{"compound": "LuFeC4", "space_group": "I4/mmm, No. 139", "method": "GGA-PBE", "largest spin moment on one atom [μB]": 0.000}
{"compound": "EuPdSi", "space_group": "P213", "method": "PBE+U", "largest spin moment on one atom [μB]": 6.730}
{"compound": "Mg3Co11As6P", "space_group": "Pm, No. 6", "method": "GGA-PBE", "largest spin moment on one atom [μB]": 0.270}
{"compound": "cubic LaFeO3", "system": "at 4 gigapascals", "method": "WC", "remark": "doubtful", "largest spin moment on one atom [μB]": 2.380, "experiment": "LaFeO3 (Pnma) at ambient pressure: ordered moment 4.4 μB (for Fe, 110 K, neutron powder diffraction)"}